Calculated properties

When the (0 1 0) facet of Mg3Zn3S5Se in Cm, #8 (11.8 Å thick layer) is calculated with r²SCAN, the ionization energy is 6.33 eV. When Ge7S2Te5 in Cm, #8 is calculated with rev-vdW-DF2, the computed largest gap near E_F is 0.493 eV and the computed HOMO-LUMO energy gap ΔE_HL is 0.493 eV. We ran OFR2 on Ga substituting for Sb (6-fold site) in KV3Sb5 in P6/mmm (1 in 15) and found that its substitution energy E_sub is -0.09 eV. We ran PBEsol on Mg substituting for Na (site 1 of 2) in KNa2LaCl6 in R3 (1 in 6) and found that its substitution energy E_sub is 1.95 eV. When P substituting for As in Sn2As2Te5 in P-3m1 (25% P) is calculated with r2SCAN+rVV10, the lattice constant a is 4.207 Å, the lattice parameter c is 17.25 Å, the mean dopant–neighbour distance over the 6 closest atoms is 2.880 Å and the atomic volume change ΔΩ/Ω_0 is -0.835 %. When a sheet of TlHCl2 in P21/m (1 layer) is calculated with SCAN+rVV10, the ionization energy is 7.16 eV. When TaB (Cmcm) is measured, the volume is 11.21 Å³/atom (diffraction). When tantalum monoboride in P2_1/m, #11 is calculated with PBEsol, the mean atomic volume is 11.1 A^3/atom. When a Bi substitutional on Cu in delafossite copper(I) aluminate in R-3m, #166 (1 in every 13 substituted) is calculated with r²SCAN (remark: doubtful), the computed largest gap near E_F is 0.709 eV. We ran HSE06 on In substituting for Sn (site 1 of 2) in PbSn3Te4 in Cmmm (1 in 12) and found that its computed HOMO-LUMO energy gap ΔE_HL is 0.000 eV. We ran LDA on a neutral vacancy on the W sublattice in niobium tungsten molybdenum boride (NbW2MoB4) in Amm2, #38 (supercell size: 24 atoms) (remark: doubtful: the average over energy may be far from the value at the Fermi level itself, and can even change the other way) and found that its DOS within ~0.4 eV of E_F is 0.354 states/eV per atom. We ran r²SCAN on SrW2O6 in C2/m and found that its mean atomic volume is 14.0 A^3/atom. When Pb substituting for In in Sc3Pd2In3 in P-62m (1 in 9) is calculated with PET-OMat-S (machine-learned potential), the substitution energy E_sub is 0.32 eV.